Simulation summary

Ge2HfSi2Ti [F222] | PET-MAD-S 1.6 (machine-learned potential) | average volume per atom: 15.9 A^3/atom
LiNO3 [R-3c] | SevenNet-0 (machine-learned potential) | average volume per atom: 10.1 A^3/atom
Al2BeRh3 [P-3m1] | PET-OMAD-S (machine-learned potential) | average volume per atom: 12.3 A^3/atom
α-elemental tin, (110) plane strained biaxially by +2.25% | PET-OMAD-S (machine-learned potential) | average volume per atom: 35.8 A^3/atom; vs measured: unstrained Sn (Fd-3m): volume 34.19 Å³/atom (diffraction)
AlB3N4 [P-43m] | AM05+SOC | average volume per atom: 7.0 A^3/atom
IrPdSi2 [P4/mmm] | PBEsol | average volume per atom: 13.5 A^3/atom
Hf2ZrB6 [R-3m] | PBE | average volume per atom: 10.1 A^3/atom
BGeLiO4 [I-4], under 1.5 GPa pressure | PET-OMAD-S (machine-learned potential) | average volume per atom: 9.9 A^3/atom; vs measured: BGeLiO4 (I-4) at ambient pressure: volume 9.99 Å³/atom (diffraction)
antifluorite disodium selenide, (110) plane strained biaxially by +2% | PET-OMat-S (machine-learned potential) | average volume per atom: 27.5 A^3/atom; vs measured: unstrained Na2Se (Fm-3m): volume 26.31 Å³/atom (diffraction)
B2 RuV [Pm-3m] | optB88-vdW | average volume per atom: 13.5 A^3/atom; vs measured: volume 13.50 Å³/atom (diffraction)
AlGa2N3 [P3m1], (0001) plane strained biaxially by +3% | PBEsol | average volume per atom: 11.6 A^3/atom
cubic potassium metatantalate, (001) plane strained biaxially by +1.5% | rev-vdW-DF2 | average volume per atom: 13.0 A^3/atom; vs measured: unstrained KTaO3 (Pm-3m): volume 12.69 Å³/atom (298 K, diffraction)